Relaxed structures from a DFT study of S on O's site in SiO2 (P3221)

They can include metastable forms and reference structures, such as a clean host or a free molecule. Learned potentials proposed many of the starting structures, and made any amorphous part.

A periodic cell (O47SSi24, charge +4), relaxed in r2SCAN with forces of up to 0.28 eV/Å left:
72
Lattice="-4.9196 -8.521 0 -9.8392 0 0 0 0 -10.8317" pbc="T T T"
Si -3.676 -6.17 -10.786
Si -1.189 -1.93 -10.794
O -7.106 -6.227 -10.426
O -4.742 -1.77 -10.204
O -9.636 -1.623 -10.076
Si -6.445 -7.584 -9.926
O -12.211 -5.922 -9.945
O -9.637 -6.608 -9.832
O -7.169 -2.551 -9.663
O -2.279 -2.44 -9.745
O -4.823 -6.96 -9.423
Si -3.744 -2.312 -9.093
Si -10.996 -6.466 -9.001
Si -8.597 -2.269 -8.993
O -7.01 -8.225 -8.62
O -11.424 -7.932 -8.451
O -4.204 -3.795 -8.508
O -9.141 -3.626 -8.35
O -8.481 -1.09 -7.856
O -10.915 -5.458 -7.762
S -4.96 -6.742 -7.688
O -3.761 -1.411 -7.738
Si -7.383 -0.081 -7.318
Si -2.836 -0.183 -7.219
Si -9.978 -4.296 -7.135
Si -4.713 -4.024 -7.03
O -13.355 -7.126 -6.852
O -8.593 -7.488 -6.594
O -10.937 -3.197 -6.465
O -5.871 -3.119 -6.462
O -1.712 -0.665 -6.185
O -8.975 -4.945 -6.05
O -6.557 -0.573 -6.055
O -3.8 -4.688 -5.921
Si -8.499 -6.349 -5.425
Si -10.971 -1.973 -5.415
Si -13.247 -6.124 -5.305
Si -6.011 -1.925 -5.301
O -6.94 -6.2 -4.971
O -11.753 -6.2 -4.856
O -9.496 -1.593 -4.878
O -4.563 -1.695 -4.64
O -4.497 -6.728 -4.327
O -7.066 -2.382 -4.206
O -2.09 -2.414 -4.188
O -9.37 -6.78 -4.115
Si -5.998 -6.512 -3.696
Si -8.559 -2.099 -3.658
Si -10.846 -6.508 -3.511
Si -3.528 -2.241 -3.499
O -9.106 -3.49 -3.069
O -6.481 -7.862 -2.928
O -11.514 -7.767 -2.775
O -4.047 -3.621 -2.838
O -5.994 -5.338 -2.599
O -10.93 -5.258 -2.486
O -8.556 -0.986 -2.482
O -3.388 -1.173 -2.27
Si -7.565 -8.357 -1.867
Si -10.014 -4.064 -1.894
Si -5.156 -4.206 -1.814
Si -12.529 -8.456 -1.731
O -8.6 -7.259 -1.338
O -6.127 -3.067 -1.231
O -10.928 -2.863 -1.246
O -13.537 -7.367 -0.998
O -9.069 -4.672 -0.706
O -4.413 -4.886 -0.501
O -6.753 -0.591 -0.544
O -1.667 -0.236 -0.362
Si -8.661 -6.122 -0.177
Si -6.208 -2.005 -0.016

A periodic cell (O47SSi24, charge +3, atomic moments summing to 0.7 μB), relaxed in r2SCAN with forces of up to 0.26 eV/Å left:
72
Lattice="-4.9196 -8.521 0 -9.8392 0 0 0 0 -10.8317" pbc="T T T"
Si -6.206 -1.957 -10.784
O -7.24 -6.28 -10.364
O -9.696 -1.644 -10.173
O -4.822 -7.155 -10.055
O -4.759 -1.832 -10.086
Si -6.368 -7.581 -10.026
O -12.334 -5.929 -9.983
O -9.783 -6.672 -9.814
O -2.298 -2.513 -9.748
O -7.231 -2.441 -9.632
Si -11.152 -6.429 -9.01
Si -3.725 -2.383 -9.007
Si -8.69 -2.196 -9.022
O -6.819 -8.275 -8.671
O -4.125 -3.841 -8.36
O -9.192 -3.572 -8.385
O -11.601 -7.838 -8.335
O -8.663 -1.015 -7.869
O -10.982 -5.388 -7.796
O -3.665 -1.391 -7.726
S -5.014 -6.562 -7.317
Si -2.696 -0.171 -7.299
Si -7.547 -0.066 -7.255
Si -9.992 -4.276 -7.171
Si -4.672 -4.216 -6.912
O -8.428 -7.436 -6.698
O -13.469 -7.116 -6.548
O -5.848 -3.262 -6.422
O -10.894 -3.186 -6.416
O -1.619 -0.631 -6.19
O -8.935 -4.94 -6.139
O -6.68 -0.702 -6.089
O -3.652 -4.616 -5.733
Si -8.391 -6.319 -5.519
Si -10.948 -1.95 -5.388
Si -6.045 -2.021 -5.347
Si -13.194 -6.066 -5.096
O -6.837 -6.148 -5.015
O -11.681 -6.296 -4.789
O -9.489 -1.596 -4.792
O -4.609 -1.674 -4.706
O -9.223 -6.757 -4.196
O -7.068 -2.511 -4.228
O -2.125 -2.364 -4.201
O -4.46 -6.614 -4.099
Si -6.02 -6.434 -3.632
Si -3.588 -2.206 -3.555
Si -8.512 -2.137 -3.615
Si -10.68 -6.594 -3.522
O -9.1 -3.492 -2.988
O -11.177 -7.969 -2.865
O -6.55 -7.783 -2.898
O -4.13 -3.574 -2.891
O -6.139 -5.225 -2.588
O -10.848 -5.351 -2.5
O -8.376 -0.998 -2.485
O -3.476 -1.127 -2.341
Si -7.647 -8.339 -1.866
Si -10.039 -4.107 -1.855
Si -12.315 -8.437 -1.81
Si -5.201 -4.152 -1.813
O -13.198 -7.154 -1.378
O -8.698 -7.251 -1.34
O -11.018 -2.92 -1.279
O -6.132 -2.997 -1.188
O -4.418 -4.885 -0.596
O -9.149 -4.699 -0.626
O -6.676 -0.516 -0.497
O -1.799 -0.303 -0.425
Si -3.741 -6.254 -0.108
Si -8.763 -6.172 -0.115
Si -1.276 -1.957 -0.006

A periodic cell (O47SSi24, charge +3, atomic moments summing to 0.7 μB), relaxed in r2SCAN with forces of up to 0.24 eV/Å left:
72
Lattice="-4.9196 -8.521 0 -9.8392 0 0 0 0 -10.8317" pbc="T T T"
Si -1.245 -1.992 -10.679
O -7.213 -6.372 -10.419
O -4.689 -1.729 -10.176
O -4.763 -7.093 -10.006
Si -6.27 -7.587 -9.945
O -12.242 -5.903 -9.882
O -9.75 -1.552 -9.905
O -9.715 -6.783 -9.786
O -7.207 -2.317 -9.84
O -2.313 -2.654 -9.683
Si -11.086 -6.557 -8.974
Si -3.787 -2.397 -9.041
Si -8.537 -2.108 -8.993
O -6.682 -8.189 -8.531
O -9.03 -3.611 -8.5
O -4.475 -3.765 -8.435
O -11.547 -7.951 -8.34
S -7.188 -5.164 -7.786
O -3.611 -1.405 -7.774
O -10.749 -5.514 -7.749
O -8.339 -1.246 -7.658
Si -9.86 -4.295 -7.295
Si -2.591 -0.272 -7.267
Si -12.415 -8.498 -7.092
Si -5.254 -4.053 -7.062
O -8.361 -7.592 -6.57
O -13.443 -7.377 -6.566
O -8.363 -5.002 -6.543
O -5.941 -2.798 -6.417
O -10.543 -3.356 -6.252
O -1.56 -0.851 -6.193
O -4.55 -5.038 -6.061
O -6.5 -0.364 -5.875
Si -8.382 -6.449 -5.462
Si -3.748 -6.291 -5.391
Si -10.832 -2.058 -5.296
Si -5.953 -1.716 -5.194
O -12.178 -5.778 -4.827
O -7.034 -6.231 -4.68
O -9.437 -1.595 -4.669
O -9.684 -6.292 -4.614
O -4.468 -1.579 -4.576
O -2.058 -2.539 -4.188
O -4.593 -6.868 -4.147
O -6.951 -2.294 -4.082
Si -11.07 -6.232 -3.751
Si -6.015 -6.6 -3.465
Si -3.501 -2.328 -3.501
Si -8.429 -2.055 -3.49
O -11.372 -7.688 -3.111
O -4.127 -3.71 -2.963
O -8.938 -3.454 -2.877
O -6.529 -7.965 -2.759
O -10.934 -5.134 -2.577
O -6.027 -5.409 -2.388
O -8.389 -0.892 -2.38
O -3.339 -1.371 -2.187
Si -12.28 -8.271 -1.895
Si -5.122 -4.21 -1.778
Si -9.972 -4.085 -1.831
Si -2.694 -0.001 -1.729
O -8.716 -7.429 -1.335
O -13.129 -7.041 -1.302
O -6.04 -2.987 -1.258
O -10.839 -2.879 -1.142
O -9.151 -4.854 -0.66
O -6.444 -0.404 -0.728
O -4.301 -4.78 -0.492
O -1.783 -0.369 -0.269
Si -8.753 -6.316 -0.15
Si -6.107 -1.852 -0.111
Si -3.671 -6.182 -0.005

A periodic cell (O47SSi24, charge +3, atomic moments summing to 0.7 μB), relaxed in r2SCAN with forces of up to 0.21 eV/Å left:
72
Lattice="-4.9196 -8.521 0 -9.8392 0 0 0 0 -10.8317" pbc="T T T"
Si -10.962 -2.124 -10.645
O -7.115 -6.438 -10.475
O -4.588 -1.611 -10.235
O -12.133 -6.013 -10.056
Si -6.189 -7.626 -9.903
O -4.689 -7.106 -9.856
O -9.614 -6.845 -9.826
O -6.995 -2.437 -9.789
O -9.616 -1.951 -9.777
O -2.274 -2.639 -9.678
Si -10.986 -6.522 -9.054
Si -3.723 -2.285 -9.058
Si -8.289 -2.167 -8.926
O -6.659 -8.152 -8.487
O -4.414 -3.649 -8.482
O -11.409 -7.843 -8.257
O -8.44 -3.756 -8.125
O -10.687 -5.295 -8.017
S -7.214 -4.922 -8.044
O -3.6 -1.305 -7.781
O -8.198 -1.191 -7.692
Si -2.644 -0.132 -7.225
Si -12.311 -8.441 -7.064
Si -9.857 -4.327 -7.099
Si -5.214 -3.979 -7.143
O -10.623 -3.015 -6.688
O -13.412 -7.381 -6.582
O -8.443 -7.444 -6.614
O -5.928 -2.785 -6.414
O -4.511 -5.026 -6.197
O -1.659 -0.643 -6.064
O -8.906 -4.969 -5.992
O -6.457 -0.365 -5.827
Si -3.717 -6.252 -5.447
Si -10.879 -1.981 -5.429
Si -8.53 -6.437 -5.347
Si -5.959 -1.74 -5.148
O -12.084 -5.846 -4.898
O -7.105 -6.28 -4.652
O -9.465 -1.669 -4.747
O -4.492 -1.636 -4.49
O -2.071 -2.667 -4.389
O -9.671 -6.791 -4.304
O -4.589 -6.755 -4.199
O -7.002 -2.336 -4.086
Si -11.125 -6.426 -3.704
Si -6.019 -6.576 -3.498
Si -3.423 -2.41 -3.541
Si -8.511 -2.183 -3.542
O -11.658 -7.829 -3.111
O -4.024 -3.788 -2.964
O -9.043 -3.608 -3.011
O -6.37 -7.966 -2.728
O -10.997 -5.309 -2.529
O -6.032 -5.378 -2.42
O -8.54 -1.112 -2.33
O -3.074 -1.489 -2.237
Si -12.49 -8.428 -1.872
Si -9.978 -4.245 -1.874
Si -5.059 -4.25 -1.796
Si -2.496 -0.105 -1.732
O -8.602 -7.634 -1.306
O -13.373 -7.222 -1.285
O -5.91 -2.97 -1.29
O -10.767 -3.032 -1.101
O -9.047 -4.997 -0.772
O -6.588 -0.469 -0.701
O -4.287 -4.852 -0.493
Si -8.657 -6.442 -0.211
O -1.555 -0.459 -0.238
Si -6.005 -1.856 -0.138
Si -3.672 -6.26 -0.01

A periodic cell (O47SSi24, charge +2), relaxed in r2SCAN with forces of up to 0.21 eV/Å left:
72
Lattice="-4.9196 -8.521 0 -9.8392 0 0 0 0 -10.8317" pbc="T T T"
Si -3.678 -6.181 -10.818
Si -1.265 -1.968 -10.684
O -7.225 -6.401 -10.442
O -4.739 -1.778 -10.131
O -4.781 -7.089 -10.005
O -9.77 -1.457 -9.952
Si -6.286 -7.599 -9.935
O -12.262 -5.888 -9.852
O -7.291 -2.306 -9.852
O -9.746 -6.778 -9.811
O -2.336 -2.635 -9.698
Si -11.093 -6.549 -8.957
Si -3.804 -2.437 -9.012
Si -8.62 -2.096 -8.993
O -6.707 -8.269 -8.561
O -9.273 -3.513 -8.539
O -11.562 -7.956 -8.352
O -4.432 -3.812 -8.401
S -7.036 -5.196 -7.814
O -3.634 -1.429 -7.759
O -10.737 -5.549 -7.716
O -8.382 -1.22 -7.666
Si -9.824 -4.321 -7.287
Si -2.591 -0.311 -7.266
Si -12.436 -8.491 -7.099
Si -5.301 -4.122 -7.063
O -13.431 -7.341 -6.565
O -8.345 -5.023 -6.602
O -8.348 -7.659 -6.524
O -5.936 -2.817 -6.423
O -1.532 -0.939 -6.243
O -10.489 -3.461 -6.145
O -4.453 -4.946 -5.994
O -6.519 -0.378 -5.889
Si -8.343 -6.414 -5.528
Si -3.72 -6.25 -5.383
Si -10.814 -2.112 -5.297
Si -5.952 -1.734 -5.224
O -12.129 -5.805 -4.812
O -7.004 -6.204 -4.714
O -9.444 -1.585 -4.654
O -9.623 -6.294 -4.615
O -4.47 -1.58 -4.593
O -2.058 -2.532 -4.177
O -4.571 -6.848 -4.143
O -6.943 -2.284 -4.084
Si -11.003 -6.239 -3.755
Si -6.009 -6.579 -3.493
Si -3.508 -2.314 -3.512
Si -8.416 -2.033 -3.49
O -11.318 -7.681 -3.083
O -4.129 -3.685 -2.942
O -6.539 -7.936 -2.775
O -8.92 -3.419 -2.848
O -10.892 -5.128 -2.586
O -6.029 -5.394 -2.407
O -8.37 -0.858 -2.393
O -3.353 -1.34 -2.21
Si -12.245 -8.261 -1.882
Si -5.132 -4.204 -1.773
Si -9.958 -4.069 -1.82
Si -7.628 -8.492 -1.748
O -8.742 -7.406 -1.361
O -13.091 -7.035 -1.274
O -6.067 -3.003 -1.236
O -10.846 -2.881 -1.132
O -9.137 -4.84 -0.653
O -6.428 -0.42 -0.718
O -4.308 -4.787 -0.496
O -1.812 -0.358 -0.296
Si -8.761 -6.311 -0.152
Si -6.148 -1.874 -0.08

A periodic cell (O107SSi54, charge +2), relaxed in r2SCAN with forces of up to 0.14 eV/Å left:
162
Lattice="7.3794 -4.2605 -10.8317 0 8.521 -10.8317 7.3794 4.2605 10.8317" pbc="T T T"
O 8.774 5.454 -17.375
O 5.896 3.46 -17.055
Si 6.347 2.164 -16.2
O 7.781 2.469 -15.551
O 7.756 5.992 -14.983
Si 8.756 1.978 -14.36
Si 11.168 6.195 -14.443
Si 6.296 6.276 -14.379
O 10.613 4.846 -13.771
O 5.69 4.931 -13.758
O 8.228 0.593 -13.718
O 6.294 7.478 -13.306
O 8.743 3.102 -13.204
O 11.432 7.233 -13.202
Si 7.199 0.022 -12.61
Si 4.735 4.313 -12.612
Si 9.643 4.286 -12.597
O 8.702 5.477 -12.053
O 6.268 1.192 -12.01
O 3.791 5.47 -12.002
O 5.679 3.703 -11.457
O 3.186 7.967 -11.454
O 8.158 7.983 -11.502
O 7.999 -0.658 -11.373
O 10.514 3.712 -11.358
O 13.086 8.136 -11.248
Si 8.621 6.574 -10.869
Si 6.171 2.301 -10.837
Si 3.709 6.576 -10.824
Si 11.032 2.311 -10.74
O 5.158 6.817 -10.175
O 10.078 6.775 -10.193
O 7.598 2.498 -10.118
O 7.627 -2.949 -10.022
O 12.48 5.9 -9.857
O 5.099 1.818 -9.728
O 2.685 6.067 -9.682
O 7.615 6.053 -9.723
O 10.028 1.711 -9.615
Si 3.69 2.177 -9.053
Si 11.048 6.099 -9.101
Si 8.571 1.941 -8.961
Si 6.175 6.282 -9.042
Si 1.274 6.272 -8.948
O 13.052 8.73 -8.643
O 10.496 4.713 -8.508
O 5.641 4.895 -8.415
O 8.205 9.056 -8.411
O 7.948 0.554 -8.342
O 3.23 9.101 -8.349
S 5.335 -0.93 -7.838
O 11.227 7.1 -7.838
O 1.358 7.366 -7.768
O 6.276 7.364 -7.849
O 8.678 3.005 -7.742
O 3.88 3.106 -7.749
Si 12.237 8.235 -7.325
Si 9.649 4.191 -7.218
Si 4.757 4.344 -7.182
Si 2.303 8.528 -7.155
Si 7.24 8.492 -7.233
Si 7.087 0.15 -7.035
O 3.975 -0.746 -6.656
O 6.338 9.698 -6.662
O 11.166 1.148 -6.595
O 8.773 5.39 -6.589
O 3.77 5.473 -6.589
O 11.382 9.428 -6.641
O 6.344 1.393 -6.385
O 13.82 5.159 -6.354
O 1.006 3.337 -6.275
O 10.671 3.655 -6.084
O 8.167 7.895 -6.055
O 8.009 -0.65 -5.994
O 5.738 3.88 -5.979
O 3.219 7.947 -5.961
Si 4.009 -2.147 -5.593
Si 8.687 -1.982 -5.354
Si 11.175 2.269 -5.43
Si 3.774 6.55 -5.375
Si 8.715 6.513 -5.423
Si 1.498 2.144 -5.328
Si 6.336 2.567 -5.278
O 5.352 -1.838 -4.814
O 12.662 2.423 -4.82
O 5.27 6.764 -4.823
O 10.186 6.778 -4.808
O 10.132 -1.68 -4.684
O 7.825 2.783 -4.719
O 2.879 2.591 -4.643
O 10.117 10.595 -4.649
O 5.188 10.184 -4.348
O 10.199 1.826 -4.213
O 2.847 6.024 -4.156
O 7.729 6.035 -4.23
O 12.657 6.109 -4.208
O 5.405 2.054 -4.074
Si 8.745 10.659 -3.77
Si 13.665 2.019 -3.633
Si 8.751 2.124 -3.562
Si 11.175 6.315 -3.616
Si 6.266 6.353 -3.622
Si 3.913 2.132 -3.489
O 3.525 0.651 -2.972
O 8.139 0.738 -3.005
O 10.668 4.924 -2.976
O 8.374 9.26 -3.047
O 13.178 0.644 -2.892
O 5.729 5.045 -2.847
O 6.351 7.608 -2.598
O 13.659 3.165 -2.5
O 11.187 7.441 -2.453
O 3.871 3.209 -2.297
O 8.819 3.174 -2.334
Si 12.119 0.045 -1.864
Si 2.455 0.083 -1.906
Si 7.33 8.694 -1.941
Si 7.224 0.114 -1.823
Si 9.755 4.36 -1.776
Si 4.792 4.394 -1.703
O 11.013 1.088 -1.353
O 1.529 1.313 -1.424
O 6.437 9.944 -1.349
O 6.327 1.27 -1.146
O 3.785 5.495 -1.102
O 8.879 5.537 -1.121
O 8.103 8.04 -0.689
O 10.717 3.684 -0.645
O 5.738 3.777 -0.542
Si 11.049 2.199 -0.16
Si 1.282 2.204 -0.105
Si 8.656 6.684 -0.005
Si 6.218 10.757 0.007
Si 6.2 2.349 0.054
O 12.598 2.102 0.335
O 2.607 2.47 0.74
O 5.11 6.823 0.727
O 10.06 7.075 0.698
Si 13.486 0.86 0.813
O 7.623 2.563 0.8
O 7.575 11.083 0.778
O 10.106 1.72 1.046
O 5.126 1.789 1.121
O 7.618 6.109 1.094
Si 8.699 1.933 1.813
Si 3.695 1.98 1.83
Si 6.17 6.255 1.796
O 10.383 5.049 2.271
O 5.675 4.846 2.416
O 8.117 9.128 2.453
O 3.772 3.106 2.984
O 6.281 7.31 3.01
O 8.981 2.955 3.061
Si 9.861 4.208 3.501
Si 4.717 4.261 3.588
Si 7.311 8.371 3.635
O 9.178 5.036 4.662
O 5.64 3.649 4.764
Si 6.182 2.256 5.356
O 7.6 2.571 6.037
O 7.756 6.029 6.598
O 8.902 3.245 8.215

A periodic cell (O107SSi54, charge +3, atomic moments summing to 0.7 μB), relaxed in r2SCAN with forces of up to 0.21 eV/Å left:
162
Lattice="7.3794 -4.2605 -10.8317 0 8.521 -10.8317 7.3794 4.2605 10.8317" pbc="T T T"
O 8.787 5.441 -17.378
O 5.873 3.497 -17.008
Si 6.343 2.174 -16.195
O 7.786 2.462 -15.558
O 7.767 5.961 -14.975
Si 8.76 1.976 -14.363
Si 11.194 6.179 -14.425
Si 6.314 6.256 -14.36
O 10.639 4.826 -13.771
O 8.226 0.593 -13.72
O 5.69 4.919 -13.745
O 6.305 7.466 -13.305
O 8.745 3.105 -13.21
O 11.433 7.222 -13.18
Si 7.214 0.016 -12.604
Si 4.723 4.301 -12.603
Si 9.659 4.276 -12.599
O 8.724 5.477 -12.061
O 6.274 1.173 -11.986
O 3.783 5.464 -12.006
O 3.194 7.965 -11.47
O 8.168 7.982 -11.497
O 8.034 -0.658 -11.375
O 5.644 3.675 -11.431
O 10.526 3.698 -11.36
O 13.099 8.131 -11.232
Si 8.633 6.568 -10.873
Si 6.18 2.285 -10.824
Si 11.058 2.297 -10.758
Si 3.72 6.578 -10.832
O 5.178 6.817 -10.2
O 10.09 6.773 -10.196
O 7.667 -2.955 -10.055
O 7.603 2.5 -10.105
O 12.495 5.898 -9.844
O 5.125 1.773 -9.688
O 7.628 6.039 -9.73
O 2.708 6.067 -9.681
O 10.052 1.702 -9.625
Si 3.705 2.188 -9.052
Si 11.061 6.11 -9.099
Si 6.183 6.275 -9.061
Si 8.607 1.956 -8.976
Si 1.297 6.27 -8.949
O 13.135 8.785 -8.612
O 10.514 4.733 -8.484
O 7.975 0.545 -8.351
O 5.632 4.888 -8.441
O 8.215 9.049 -8.399
O 3.259 9.105 -8.342
O 11.252 7.148 -7.863
O 6.281 7.349 -7.86
S 5.189 -0.766 -7.841
O 1.373 7.369 -7.775
O 8.71 2.989 -7.736
O 3.886 3.101 -7.742
Si 12.277 8.256 -7.336
Si 9.667 4.192 -7.205
Si 4.764 4.354 -7.192
Si 2.329 8.518 -7.16
Si 7.236 8.476 -7.233
Si 7.222 0.195 -6.99
O 3.971 -0.705 -6.65
O 11.46 9.529 -6.723
O 6.331 9.68 -6.659
O 11.178 1.146 -6.59
O 8.772 5.375 -6.577
O 3.778 5.469 -6.583
O 6.355 1.376 -6.404
O 13.793 5.211 -6.403
O 0.969 3.383 -6.228
O 10.684 3.653 -6.07
O 8.168 7.883 -6.054
O 8.027 -0.691 -5.97
O 5.765 3.873 -6.009
O 3.233 7.945 -5.955
Si 4.025 -2.168 -5.556
Si 11.187 2.264 -5.422
Si 3.782 6.548 -5.368
Si 8.716 6.504 -5.416
Si 8.723 -2.036 -5.329
Si 1.473 2.185 -5.297
Si 6.338 2.573 -5.28
O 5.383 -1.841 -4.82
O 12.671 2.421 -4.807
O 5.285 6.757 -4.82
O 10.191 6.772 -4.81
O 10.154 -1.698 -4.669
O 7.835 2.747 -4.735
O 2.879 2.59 -4.641
O 10.123 10.548 -4.649
O 5.216 10.196 -4.328
O 10.209 1.815 -4.208
O 2.854 6.021 -4.152
O 7.739 6.027 -4.217
O 12.664 6.094 -4.201
O 5.396 2.034 -4.108
Si 8.737 10.635 -3.767
Si 13.662 2.016 -3.607
Si 8.761 2.109 -3.56
Si 6.27 6.334 -3.615
Si 11.179 6.303 -3.617
Si 3.913 2.114 -3.494
O 8.358 9.238 -3.056
O 3.533 0.62 -3.009
O 8.145 0.724 -3.007
O 10.672 4.914 -2.972
O 13.169 0.639 -2.876
O 5.737 5.009 -2.864
O 6.348 7.575 -2.572
O 13.659 3.158 -2.471
O 11.181 7.431 -2.452
O 3.891 3.174 -2.29
O 8.82 3.167 -2.34
Si 2.466 0.069 -1.929
Si 7.324 8.675 -1.936
Si 12.12 0.033 -1.845
Si 7.232 0.105 -1.818
Si 9.76 4.347 -1.773
Si 4.806 4.371 -1.709
O 1.553 1.314 -1.463
O 11.021 1.069 -1.309
O 6.44 9.93 -1.342
O 6.328 1.261 -1.154
O 3.802 5.477 -1.113
O 8.886 5.521 -1.11
O 8.114 8.03 -0.686
O 10.72 3.668 -0.639
O 5.759 3.774 -0.541
Si 1.324 2.198 -0.136
Si 11.066 2.194 -0.134
Si 6.218 2.343 0.046
Si 8.665 6.675 -0.005
Si 6.234 10.743 0.015
O 12.617 2.11 0.381
O 2.651 2.452 0.711
O 5.135 6.81 0.713
O 10.083 7.058 0.69
Si 13.53 0.855 0.799
O 7.659 2.545 0.769
O 7.591 11.073 0.779
O 10.143 1.737 1.1
O 5.168 1.792 1.139
O 7.649 6.108 1.119
Si 8.703 1.917 1.811
Si 3.723 1.978 1.823
Si 6.187 6.26 1.8
O 10.422 5.034 2.284
O 5.7 4.854 2.43
O 8.149 9.125 2.457
O 3.775 3.121 2.963
O 6.288 7.332 3
O 8.946 2.962 3.063
Si 9.764 4.244 3.488
Si 4.729 4.26 3.586
Si 7.304 8.401 3.633
O 9.13 5.082 4.651
O 5.645 3.633 4.759
Si 6.191 2.244 5.354
O 7.627 2.558 6.008
O 7.754 6.023 6.629
O 8.909 3.228 8.197

A periodic cell (O107SSi54, charge +3, atomic moments summing to 0.7 μB), relaxed in r2SCAN with forces of up to 0.10 eV/Å left:
162
Lattice="7.3794 -4.2605 -10.8317 0 8.521 -10.8317 7.3794 4.2605 10.8317" pbc="T T T"
O 8.777 5.436 -17.411
O 5.767 3.613 -16.938
Si 6.267 2.236 -16.239
Si 3.789 6.321 -16.212
O 7.72 2.448 -15.584
O 5.228 6.646 -15.594
O 7.689 6.011 -15.053
Si 11.119 6.201 -14.475
Si 8.703 1.975 -14.39
Si 6.239 6.233 -14.392
O 10.548 4.838 -13.847
O 8.223 0.574 -13.742
O 5.731 4.855 -13.74
O 6.27 7.403 -13.285
O 8.692 3.096 -13.222
O 11.405 7.201 -13.202
Si 7.242 -0.041 -12.623
Si 4.728 4.262 -12.625
Si 9.639 4.26 -12.634
O 6.307 1.121 -11.988
O 3.794 5.416 -12.002
O 8.732 5.454 -12.041
O 3.251 7.934 -11.485
O 8.136 7.947 -11.469
O 8.063 -0.714 -11.397
O 5.615 3.631 -11.423
O 10.578 3.681 -11.447
O 13.095 8.093 -11.207
Si 6.268 2.279 -10.873
Si 8.657 6.547 -10.857
Si 11.116 2.298 -10.809
Si 3.753 6.544 -10.84
Si 13.605 6.458 -10.711
O 7.704 2.559 -10.212
O 5.214 6.76 -10.207
O 10.117 6.777 -10.192
O 7.645 -2.963 -9.987
O 10.117 1.744 -9.65
O 7.677 6.01 -9.695
O 12.513 5.965 -9.669
O 2.734 6.05 -9.683
O 5.3 1.759 -9.64
Si 8.667 2.018 -9.038
Si 11.039 6.175 -9.014
Si 6.231 6.289 -9.049
Si 3.933 2.134 -8.915
Si 1.327 6.256 -8.94
O 13.04 8.844 -8.564
O 8.016 0.618 -8.444
O 10.503 4.786 -8.421
O 5.707 4.919 -8.366
O 3.266 9.059 -8.346
O 8.273 9.176 -8.303
S 5.052 -0.602 -8.095
O 3.809 0.548 -8.037
O 6.325 7.421 -7.909
O 8.703 3.027 -7.779
O 11.148 7.237 -7.796
O 3.964 3.151 -7.702
O 1.41 7.323 -7.736
Si 12.154 8.372 -7.268
Si 9.643 4.205 -7.173
Si 7.26 8.525 -7.214
Si 7.179 0.285 -7.138
Si 4.833 4.413 -7.118
Si 2.337 8.509 -7.149
O 11.313 9.624 -6.679
O 13.687 5.377 -6.572
O 6.316 9.693 -6.638
O 11.134 1.083 -6.549
O 6.35 1.454 -6.485
O 8.718 5.353 -6.524
O 3.842 5.528 -6.537
O 7.886 -0.724 -6.145
O 10.639 3.609 -6.047
O 0.831 3.651 -6.043
O 8.139 7.878 -6.028
O 3.235 -0.763 -5.936
O 5.783 3.907 -5.914
O 3.247 7.986 -5.925
Si 8.648 -2 -5.404
Si 11.147 2.221 -5.4
Si 1.391 2.301 -5.394
Si 8.672 6.5 -5.378
Si 6.309 2.544 -5.256
Si 3.791 6.599 -5.31
O 12.632 2.385 -4.789
O 10.155 6.747 -4.79
O 10.081 -1.649 -4.717
O 2.824 2.542 -4.717
O 7.791 2.681 -4.675
O 5.255 6.827 -4.679
O 10.121 10.044 -4.302
O 5.165 10.204 -4.335
O 10.178 1.757 -4.189
O 5.314 1.939 -4.16
O 2.804 6.04 -4.163
O 7.703 6.037 -4.167
O 12.623 6.046 -4.245
Si 13.671 1.949 -3.643
Si 11.156 6.265 -3.621
Si 8.696 10.425 -3.625
Si 3.827 2.042 -3.546
Si 8.738 2.038 -3.525
Si 6.242 6.273 -3.524
O 3.404 0.565 -3.053
O 8.131 0.647 -2.986
O 10.651 4.872 -2.977
O 13.203 0.574 -2.886
O 5.688 4.875 -2.933
O 8.167 9.085 -2.913
O 13.712 3.089 -2.501
O 8.871 11.594 -2.525
O 11.188 7.375 -2.446
O 3.813 3.107 -2.336
O 8.826 3.094 -2.305
O 6.317 7.348 -2.301
Si 2.419 -0.021 -1.914
Si 12.139 -0.015 -1.853
Si 7.196 0.036 -1.808
Si 9.761 4.291 -1.773
Si 4.753 4.288 -1.749
Si 7.272 8.501 -1.713
O 1.492 1.202 -1.408
O 11.051 1.047 -1.344
O 6.27 1.194 -1.181
O 3.816 5.448 -1.144
O 8.875 5.442 -1.089
O 6.374 9.75 -1.133
O 5.692 3.694 -0.576
O 10.75 3.652 -0.636
O 8.21 7.918 -0.515
Si 11.075 2.159 -0.165
Si 1.314 2.138 -0.108
Si 6.185 2.279 0.015
Si 8.67 6.495 0.109
O 12.628 2.096 0.346
O 2.649 2.404 0.728
O 7.646 2.489 0.679
O 5.175 6.812 0.702
Si 13.507 0.839 0.84
O 7.614 11.095 0.81
O 10.08 6.585 0.949
O 5.172 1.745 1.149
O 10.139 1.705 1.053
O 7.605 5.947 1.171
Si 3.733 1.938 1.838
Si 8.711 1.983 1.757
Si 6.165 6.234 1.84
O 8.174 9.102 2.447
O 5.63 4.853 2.467
O 8.954 3.221 2.805
O 3.796 3.056 3.008
O 6.316 7.329 3.019
Si 4.718 4.219 3.638
Si 7.243 8.493 3.628
Si 9.748 4.184 3.76
O 8.986 5.493 4.193
O 5.692 3.641 4.802
Si 6.21 2.233 5.398
O 7.673 2.438 6.07
O 7.732 5.939 6.505
